Computed values

tetragonal BeAl2SiN4 (I-42m) / LDA (remark: doubtful) / reciprocal of the direction-averaged inverse hole effective mass: 0.734 m₀
triclinic NaAlSnTeSe3 (P1) / r2SCAN / cell length a: 6.518 Å / b lattice parameter: 6.716 Å / unit-cell edge length c: 6.845 Å / theoretical density: 4.003 g/cm^3 / mean nearest-neighbour distance: 2.521 Å / shortest Sn–X distance (X in the first shell): 2.551 Å
tetragonal AuCd2InS4 (I-42m) / mTASK / reciprocal of the direction-averaged inverse hole effective mass: 0.508 m₀
tetragonal V3W2 (I4/mmm) / PBEsol (remark: without LO-TO splitting) / highest Γ-point phonon frequency: 301 cm^-1
orthorhombic NbMo5 (Cmmm) / SevenNet-l3i5 (machine-learned potential) / B0: 249 GPa
orthorhombic MgHfZnGa (Pmmm), (010) plane strained biaxially by +1.5% / PBEsol (remark: without LO-TO splitting) / highest Γ-point phonon frequency: 288 cm^-1
rhombohedral BeCd2ZnTe4 (R3m) / PET-OMAD-S (machine-learned potential) / minimum optical phonon frequency ω_min at the Γ point (imaginary modes negative): 28.83 cm^-1
tetragonal PdCuSn4 (P4/mmm) / r2SCAN / cell length a: 4.570 Å / unit-cell edge length c: 6.439 Å / theoretical density: 7.961 g/cm^3 / mean nearest-neighbour distance: 2.789 Å / average distance between Cu and its 8 nearest neighbours: 2.786 Å
Zr3V2CN4 (P3m1) / HSE06 / total magnetic moment per atom: 0.3 Bohr magnetons per atom
tetragonal MgPtPd2 (P4/mmm), (001) plane strained biaxially by +2% / optPBE-vdW / calculated energy gap: 0.0 eV
cubic Ti3Pt (Pm-3n), under 4.5 GPa / r2SCAN / minimum optical phonon frequency ω_min at the Γ point (imaginary modes negative): 121.0 cm^-1
monoclinic Ag2ZnSiSSe3 (Cm), (100) plane strained biaxially by -2.4% / r2SCAN / calculated energy gap: 1.0 eV
Sc3Bi2Se (C2/m) / PBEsol / DOS near EF (about ±0.4 eV): 0.445 states/eV per atom
Au3Cu5 (Cmmm) / PBEsol / V/N: 14 Å³/atom
tetragonal RuCuAl (P4/nmm) / PBEsol / minimum optical phonon frequency ω_min at the Γ point (imaginary modes negative): 126.0 cm^-1
tetragonal TiCuAl2 (P4/mmm) / EAM (force field) (remark: doubtful: it relaxed to a cell whose proportions differ from the given one's by over 8%) / G_VRH: 35.57 GPa / Young's modulus (Voigt–Reuss–Hill average): 92.68 GPa / elastic stiffness c11: 110.8 GPa / elastic stiffness c12: 75.03 GPa / elastic stiffness c13: 59.96 GPa / elastic stiffness c33: 98.60 GPa
orthorhombic TiMoSi (Fmmm) / PET-OMAD-S (machine-learned potential) / minimum optical phonon frequency ω_min at the Γ point (imaginary modes negative): 160.7 cm^-1
monoclinic CoC2N2S2 (C2/m), under 1.5 GPa / r²SCAN+rVV10 / calculated energy gap: 0.7 eV; vs experiment: CoC2N2S2 (C2/m) at ambient pressure: band gap 3.2 eV (powder, diffuse reflectance)
cubic HfZrMoIr (F-43m) / LDA / E_form: -0.6 eV atom⁻¹
rock-salt NaCl (Fm-3m) / HSE06+BSE / 589 nm refractive index with excitonic contributions included: 1.776; vs experiment: refractive index 1.54 (approximate)
tetragonal ScHf4N4 (I4/m) / r²SCAN-L / DOS near EF (about ±0.2 eV): 0.347 states/eV per atom
cubic ZrPtPb (F-43m) / PBEsol / calculated energy gap: 0.8 eV
Heusler YCu2In (Fm-3m) / PBEsol / mean free path le of conduction electrons at 300 K: 9.274 nm
triclinic Zn4SeS3F4 (P1) / r²SCAN+D3(BJ) / ε(0): 6
BeZn3S4 (P-43m) / r2SCAN (remark: doubtful: two programs disagree under PBEsol) / minimum optical phonon frequency ω_min at the Γ point (imaginary modes negative): 97.16 cm^-1
tetragonal CsLiO (P4/nmm) / AK13 (remark: doubtful) / reciprocal of the direction-averaged inverse hole effective mass: 2.942 m₀
RuPdP (P4/nmm) / mBEEF / DOS near EF (about ±0.2 eV): 0.613 states/eV per atom
orthorhombic Nb2Mo4RuPt (Pmmm) / PET-OMat-S (machine-learned potential) / B0: 235 GPa
NbPS (Immm) / BEEF-vdW / V/N: 16 Å³/atom; vs experiment: volume 16.08 Å³/atom (diffraction)
hexagonal YTi2Al6 (P6/mmm) / r2SCAN / theoretical density: 3.650 g/cm^3 / mean nearest-neighbour distance: 2.640 Å / cell length a: 7.658 Å / unit-cell edge length c: 3.104 Å / average of the 14 shortest interatomic distances from the Ti site: 2.989 Å
chalcopyrite AgGaS2 (I-42d) / MACE-MPA-0 (machine-learned potential) (remark: without LO-TO splitting) / highest Γ-point phonon frequency: 325 cm^-1; vs experiment: highest zone-centre phonon 368.3 cm⁻¹ (E(TO) mode)
Zr2MoCu (P4/mmm) / PBEsol / B0: 139 GPa